With SevenNet-l3i5+D3(BJ) (machine-learned potential), we obtain for GaInS₂ [R3m] an energy of formation of -0.6 eV/atom.
With GGA-PBE, we obtain for the (110) surface of TiTaRu2 [Fm-3m] (6.6 Å film) a mean distance to the nearest neighbour of 2.648 Å, a distance between the film's outermost nuclei of 4.562 Å and a shortest distance between two atoms of 2.580 Å.
With SevenNet-l3i5 (machine-learned potential), we obtain for the CsCl-type CoTi(110) surface (10.5-Å-thick slab) a surface energy of 1.4 J/m2.
Experimentally, SZn (P63mc) has a volume of 19.81 Å³/atom (diffraction). Calculations on hexagonal SZn with GGA-PBE yield a volume of 20 Å³/atom.
With PBE+D3(BJ), we obtain for a substitutional Zr impurity at the Hf site in CdI2-type HfS₂ (1/9 substitution) a substitution energy of 0.0 eV.
With GGA-PBE, we obtain for a neutral Pt-on-Y antisite in L12 Pt₃Y [Pm3̄m] (Pt-rich limit, 32-atom supercell) (remark: doubtful: it includes the strain energy of another functional's geometry) a defect formation energy of 0.5 eV.
With GGA-PBE, we obtain for CuMg₆Sn [Amm2] a lattice constant a of 4.959 Å, a lattice constant b of 6.173 Å and a lattice constant c of 11.13 Å.
Calculations on CGePbSi [R3m] with GGA-PBE (remark: doubtful: it includes the strain energy of another functional's geometry) yield an energy of formation of 0.6 eV/atom.